DFT results

Within DFT (PBE), diamond-cubic Ge (Fd-3m) (at 1.5 GPa) is found to have a G_Hill of 45.56 GPa, a VRH Young's modulus of 110.6 GPa, a c11 of 109.9 GPa, a c12 of 41.58 GPa and a c44 of 55.23 GPa. Experimentally, Ge (Fd-3m) at ambient pressure has a shear modulus of 55.7 GPa (isotropic average), a Young's modulus of 141 GPa (orientation average) and a C12 of 47.9 GPa (single crystal, 293 K, ultrasonic). Experimentally, Ge (cubic, Fd-3m) at ambient pressure has a C11 of 128.9 GPa (single crystal) and a C44 of 67 GPa (single crystal, 298 K, adiabatic). BaSrTiZrO₆ (Pmmm, no. 47) was studied in SevenNet-0 (machine-learned potential), where its G_Hill equals 84.65 GPa and its VRH Young's modulus equals 216.0 GPa. MgCdS2 (I-42d) was studied in SevenNet-l3i5+D3(BJ) (machine-learned potential), where its G_Hill equals 14.85 GPa, its VRH Young's modulus equals 41.03 GPa, its c11 equals 68.12 GPa, its c12 equals 51.87 GPa, its c13 equals 51.94 GPa and its c33 equals 70.28 GPa. SiGe (P63/mmc) was studied in PET-OMat-S (machine-learned potential), where its G_Hill equals 14.36 GPa, its VRH Young's modulus equals 39.84 GPa and its total energy with respect to the R3 structure equals 362.6 meV/atom. Co₂PdSi₆ (P3̄m1, no. 164) was studied in PET-OMat-S (machine-learned potential), where its G_Hill equals 45.94 GPa, its VRH Young's modulus equals 124.3 GPa, its c11 equals 206.7 GPa, its c12 equals 108.8 GPa, its c13 equals 113.9 GPa and its c33 equals 179.2 GPa. Bi₅SbSe₂Te₇ (P3m1, no. 156) was studied in PET-OMat-S+D3(BJ) (machine-learned potential), where its G_Hill equals 17.73 GPa, its VRH Young's modulus equals 46.10 GPa, its c11 equals 66.84 GPa, its c12 equals 22.55 GPa, its c13 equals 30.21 GPa and its c33 equals 47.88 GPa. MnSn₃Te₄ (Pm3̄m, no. 221) was studied in SevenNet-0 (machine-learned potential) (remark: not the ground state), where its G_Hill equals 14.78 GPa, its VRH Young's modulus equals 37.76 GPa, its c11 equals 85.69 GPa, its c12 equals -0.47 GPa, its c44 equals 5.79 GPa and its Poisson's ratio (Voigt–Reuss–Hill average) equals 0.277. Ga₂AlN₃ (I4̄m2, no. 119) was studied in SevenNet-l3i5 (machine-learned potential), where its G_Hill equals 96.71 GPa, its VRH Young's modulus equals 245.6 GPa, its c11 equals 340.7 GPa, its c12 equals 50.05 GPa, its c13 equals 142.6 GPa and its c33 equals 245.8 GPa. Ba₂LaNbO₆ (Fm3̄m, no. 225) (lattice fixed to that of Ba₂YNbO₆) was studied in DFT (PBE), where its G_Hill equals 63.86 GPa, its VRH Young's modulus equals 170.6 GPa, its c11 equals 333.4 GPa, its c12 equals 92.99 GPa and its c44 equals 40.62 GPa. Mo2Re2ZnAl (Cm) was studied in PET-OMAD-S (machine-learned potential), where its G_Hill equals 83.41 GPa, its VRH Young's modulus equals 221.9 GPa, its Poisson's ratio (Voigt–Reuss–Hill average) equals 0.330, its longitudinal wave speed c_L in a polycrystal equals 5.125 km s⁻¹, its polycrystalline shear wave velocity equals 2.580 km s⁻¹ and its Debye characteristic temperature from elastic data equals 353.2 K. Within PET-MAD-S 1.6 (machine-learned potential), ZrSiTe (P4/nmm, no. 129) (lattice fixed to that of ZrSiSe) is found to have a G_Hill of 81.66 GPa, a VRH Young's modulus of 206.9 GPa, a c11 of 254.3 GPa, a c12 of 126.9 GPa, a c13 of 117.5 GPa and a c33 of 153.8 GPa. HfZr3Si4 (Pm) was studied in SevenNet-0 (machine-learned potential), where its G_Hill equals 58.83 GPa, its VRH Young's modulus equals 154.9 GPa, its Poisson's ratio (Voigt–Reuss–Hill average) equals 0.316, its longitudinal wave speed c_L in a polycrystal equals 5.746 km s⁻¹, its polycrystalline shear wave velocity equals 2.978 km s⁻¹ and its Debye characteristic temperature from elastic data equals 381.1 K. cubic CaSiO₃ perovskite (Pm3̄m, no. 221) was studied in MACE-MPA-0 (machine-learned potential), where its G_Hill equals 169.8 GPa, its VRH Young's modulus equals 406.9 GPa, its c11 equals 369.3 GPa, its c12 equals 152.3 GPa, its c44 equals 229.4 GPa and its Poisson's ratio (Voigt–Reuss–Hill average) equals 0.198. Within SevenNet-0+D3(BJ) (machine-learned potential), In₆GaPAs₆ (Imm2, no. 44) is found to have a G_Hill of 19.63 GPa and a VRH Young's modulus of 52.44 GPa. Within MACE-MPA-0 (machine-learned potential), Pb2ZrHfO6 (R3m) is found to have a G_Hill of 57.28 GPa, a VRH Young's modulus of 149.2 GPa, a c11 of 231.5 GPa, a c12 of 96.82 GPa, a c13 of 77.99 GPa and a c33 of 179.8 GPa. Within PET-OMat-S (machine-learned potential), MgTe (Fm3̄m, no. 225) is found to have a G_Hill of 31.80 GPa, a VRH Young's modulus of 77.58 GPa, a c11 of 92.63 GPa, a c12 of 22.90 GPa, a c44 of 29.91 GPa and a Poisson's ratio (Voigt–Reuss–Hill average) of 0.220. Within DFT (PBE), Cd₄Hg₂S₅Te (P3m1, no. 156) (remark: doubtful: the k-mesh, or the interpolation on it, may be too coarse) is found to have a G_Hill of 13.08 GPa, a VRH Young's modulus of 35.97 GPa, a c11 of 69.35 GPa, a c12 of 42.04 GPa, a Poisson's ratio (Voigt–Reuss–Hill average) of 0.375 and a longitudinal wave speed c_L in a polycrystal of 3.401 km s⁻¹. WO₃ (Pm3̄m, no. 221) was studied in DFT (PBE), where its G_Hill equals 127.0 GPa, its VRH Young's modulus equals 322.5 GPa, its c11 equals 611.0 GPa, its c12 equals 44.06 GPa and its c44 equals 69.19 GPa. Within PET-OMat-S (machine-learned potential), Mn₂FePtZn₄ (Pmmm, no. 47) is found to have a G_Hill of 54.01 GPa, a VRH Young's modulus of 140.6 GPa, a Poisson's ratio (Voigt–Reuss–Hill average) of 0.301, a longitudinal wave speed c_L in a polycrystal of 4.510 km s⁻¹, a polycrystalline shear wave velocity of 2.404 km s⁻¹ and a Debye characteristic temperature from elastic data of 333.2 K. Within PET-OMat-S (machine-learned potential), Ga₃B₂N₅ (I4̄m2, no. 119) is found to have a G_Hill of 140.3 GPa, a VRH Young's modulus of 348.4 GPa, a c11 of 433.1 GPa, a c12 of 64.98 GPa, a c13 of 156.0 GPa and a c33 of 414.9 GPa. Within SevenNet-0 (machine-learned potential), Cu₂GaAlO₄ (Pc, no. 7) is found to have a G_Hill of 29.24 GPa and a VRH Young's modulus of 79.84 GPa. Ti2W3CN4 (P3m1) was studied in PET-MAD-S 1.6 (machine-learned potential), where its G_Hill equals 181.7 GPa, its VRH Young's modulus equals 446.4 GPa, its c11 equals 497.2 GPa, its c12 equals 149.8 GPa, its c13 equals 133.6 GPa and its c33 equals 652.3 GPa. In₂Ga₂NAs₃ (Pm, no. 6) was studied in DFT (PBEsol) (remark: doubtful), where its G_Hill equals 33.80 GPa, its VRH Young's modulus equals 87.58 GPa, its Poisson's ratio (Voigt–Reuss–Hill average) equals 0.296, its estimated Vickers hardness (empirical correlation) equals 5.103 GPa, its longitudinal wave speed c_L in a polycrystal equals 4.482 km s⁻¹ and its polycrystalline shear wave velocity equals 2.414 km s⁻¹. BaPbHf₂O₆ (P4/mmm, no. 123) was studied in SevenNet-0 (machine-learned potential), where its G_Hill equals 87.03 GPa, its VRH Young's modulus equals 222.1 GPa, its c11 equals 306.0 GPa, its c12 equals 97.03 GPa, its c13 equals 92.37 GPa and its c33 equals 309.3 GPa. HfZr2Ti2N5 (R-3m) was studied in SevenNet-l3i5 (machine-learned potential), where its G_Hill equals 124.2 GPa, its VRH Young's modulus equals 318.3 GPa, its c11 equals 391.3 GPa, its c12 equals 156.5 GPa, its c13 equals 175.4 GPa and its c33 equals 390.3 GPa. Within MEAM (force field), fcc Zr is found to have a G_Hill of 40.44 GPa, a VRH Young's modulus of 106.3 GPa, a total energy with respect to the P6/mmm structure of -121.1 meV/atom, a Poisson's ratio (Voigt–Reuss–Hill average) of 0.315, a longitudinal wave speed c_L in a polycrystal of 4.796 km s⁻¹ and a polycrystalline shear wave velocity of 2.493 km s⁻¹. In experiments on Zr (P63/mmc), the Young's modulus is 96.5 GPa (297 K, crystal bar) and the Poisson's ratio is 0.35 (298 K, grade 702, commercial purity). In experiments on Zr (hcp, P63/mmc), the shear modulus is 35 GPa. In experiments on Zr (hexagonal, P63/mmc), the longitudinal speed of sound is 4650 m/s (298 K) and the transverse speed of sound is 2250 m/s (298 K). Within PET-OMAD-S+D3(BJ) (machine-learned potential), ordered In₀.₅Ga₀.₅Te (R3m, no. 160) is found to have a G_Hill of 16.63 GPa, a VRH Young's modulus of 42.34 GPa, a c11 of 63.93 GPa, a c12 of 24.46 GPa, a c13 of 16.42 GPa and a c33 of 44.19 GPa. Within MACE-MPA-0 (machine-learned potential), HgFe2S4 (Fd-3m) is found to have a G_Hill of 21.40 GPa, a VRH Young's modulus of 59.55 GPa, a c11 of 102.3 GPa, a c12 of 85.64 GPa, a c44 of 39.49 GPa and a Poisson's ratio (Voigt–Reuss–Hill average) of 0.391. Within MACE-MPA-0 (machine-learned potential), YScTi₂O₆ (P3̄m1, no. 164) is found to have a G_Hill of 54.11 GPa, a VRH Young's modulus of 147.2 GPa, a c11 of 248.1 GPa, a c12 of 169.5 GPa, a c13 of 125.2 GPa and a c33 of 248.6 GPa. cubic BAs (F-43m) was studied in rev-vdW-DF2, where its G_Hill equals 124.2 GPa, its VRH Young's modulus equals 284.6 GPa, its c11 equals 266.6 GPa, its c12 equals 67.82 GPa and its c44 equals 144.1 GPa. Experiment gives it a shear modulus of 128 GPa (zinc blende, single crystal, from measured elastic constants), a Young's modulus of 388 GPa (cubic, single crystal), a C11 of 291 GPa (single crystal, 295 K, picosecond interferometry), a C12 of 79.5 GPa (zinc blende, single crystal, from C11 and literature bulk modulus) and a C44 of 173 GPa (single crystal, 295 K, picosecond interferometry). Ga₄Al₂N₃P₃ (Cm, no. 8) was studied in MACE-MPA-0 (machine-learned potential), where its G_Hill equals 42.81 GPa, its VRH Young's modulus equals 111.3 GPa, its Poisson's ratio (Voigt–Reuss–Hill average) equals 0.300, its estimated Vickers hardness (empirical correlation) equals 6.464 GPa, its longitudinal wave speed c_L in a polycrystal equals 6.006 km s⁻¹ and its polycrystalline shear wave velocity equals 3.212 km s⁻¹. PbSc₂Te₄ (R3̄m, no. 166) was studied in DFT-LDA, where its G_Hill equals 19.80 GPa, its VRH Young's modulus equals 50.19 GPa, its c11 equals 74.34 GPa, its c12 equals 22.25 GPa and its c13 equals 20.22 GPa.